{"compound": "La2Cu2O5", "space_group": "Pmmn", "method": "r2SCAN+U", "formation energy from the elements [eV atom⁻¹]": -2.42}
{"compound": "LuNbO3", "space_group": "Immm", "method": "r2SCAN", "formation energy from the elements [eV atom⁻¹]": -3.14}
{"compound": "MgSe", "space_group": "Pm-3n", "method": "r2SCAN+rVV10", "formation energy from the elements [eV atom⁻¹]": -1.33, "experiment": "MgSe (phase not stated): formation enthalpy = -65.2 kcal/mol (298 K)"}
{"compound": "PrThCo2C2", "space_group": "P-4m2", "method": "r2SCAN", "formation energy from the elements [eV atom⁻¹]": -0.26}
{"compound": "Hf2MnCo", "space_group": "P4/mmm", "method": "r2SCAN", "formation energy from the elements [eV atom⁻¹]": -0.22}
{"compound": "LaMg3As3", "space_group": "P63mc", "method": "r2SCAN+rVV10", "formation energy from the elements [eV atom⁻¹]": -1.06}
{"compound": "Ti5NbTe8", "space_group": "Pm", "method": "PBEsol", "formation energy from the elements [eV atom⁻¹]": -0.71}
{"compound": "Nb3N2", "space_group": "P6_3/mmc", "method": "r2SCAN", "formation energy from the elements [eV atom⁻¹]": -1.00}
{"compound": "CoSi2Bi", "space_group": "P-3", "method": "r2SCAN+rVV10", "formation energy from the elements [eV atom⁻¹]": -0.27}
{"compound": "InHfSbS5", "space_group": "P2_1/m", "method": "r2SCAN+rVV10", "formation energy from the elements [eV atom⁻¹]": -1.00}
{"compound": "Ni2InAlO5", "space_group": "P-6m2", "method": "r2SCAN+U", "formation energy from the elements [eV atom⁻¹]": -1.81}
{"compound": "Y2PtPS", "space_group": "P6_3/mmc", "system": "NM calculation", "method": "r2SCAN+rVV10", "formation energy from the elements [eV atom⁻¹]": -1.85}
{"compound": "ordered Sr0.5Ca0.5AuAs", "space_group": "P6_3/mmc", "method": "r2SCAN", "formation energy from the elements [eV atom⁻¹]": -1.02}
{"compound": "AuBr", "space_group": "P4_2/ncm", "system": "NM calculation", "method": "r2SCAN+rVV10", "formation energy from the elements [eV atom⁻¹]": -0.11, "experiment": "AuBr (P42/ncm): formation enthalpy = -14 kJ/mol (powder, 298.15 K, evaluated thermochemical table)"}
{"compound": "Gd2NbO5", "space_group": "Cm", "method": "r2SCAN", "formation energy from the elements [eV atom⁻¹]": -3.41}
{"compound": "Ac2O2Se", "space_group": "P63/mmc", "method": "r2SCAN+rVV10", "formation energy from the elements [eV atom⁻¹]": -3.38}
{"compound": "TiTaBi2", "space_group": "C2/m", "method": "r2SCAN+rVV10", "formation energy from the elements [eV atom⁻¹]": -0.04}
{"compound": "LiGdHfO4", "space_group": "Pnnm", "method": "r2SCAN", "formation energy from the elements [eV atom⁻¹]": -3.44}
{"compound": "Sr2VO4F", "space_group": "Pbca", "method": "r2SCAN", "formation energy from the elements [eV atom⁻¹]": -3.30}
{"compound": "SnSe7", "space_group": "P1", "method": "r2SCAN+rVV10", "formation energy from the elements [eV atom⁻¹]": -0.14}
{"compound": "MnFeN2", "space_group": "P-4m2", "method": "PBEsol", "formation energy from the elements [eV atom⁻¹]": -0.34}
{"compound": "Al3SbO6", "space_group": "Cmc2_1", "method": "r2SCAN+rVV10", "formation energy from the elements [eV atom⁻¹]": -2.87}
{"compound": "Zr2AlN", "space_group": "P63/mmc", "method": "HSE06", "formation energy from the elements [eV atom⁻¹]": -1.20}
{"compound": "BaCr2RuO6", "space_group": "Pnma", "method": "r2SCAN+U", "formation energy from the elements [eV atom⁻¹]": -2.23}
{"compound": "Ta2Ir5Si", "space_group": "Pmm2", "method": "r2SCAN", "formation energy from the elements [eV atom⁻¹]": -0.70}
{"compound": "Ti3B", "space_group": "Pnma", "method": "r2SCAN", "formation energy from the elements [eV atom⁻¹]": -0.36}
{"compound": "Hf3GeO8", "space_group": "I-42m", "method": "r2SCAN", "formation energy from the elements [eV atom⁻¹]": -3.30}
{"compound": "Zn2PN3", "space_group": "P6_3mc", "method": "r2SCAN", "formation energy from the elements [eV atom⁻¹]": -0.49}
{"compound": "Mg3RuO5", "space_group": "P-1", "method": "r2SCAN", "formation energy from the elements [eV atom⁻¹]": -2.33}
{"compound": "V5SiO8", "space_group": "F-43m", "method": "r2SCAN+U", "formation energy from the elements [eV atom⁻¹]": -2.50}
{"compound": "Mo2O5", "space_group": "Pc", "method": "r2SCAN+U", "formation energy from the elements [eV atom⁻¹]": -1.95}
{"compound": "Mn2InTiTe5", "space_group": "P3", "method": "r2SCAN+rVV10", "formation energy from the elements [eV atom⁻¹]": -0.58}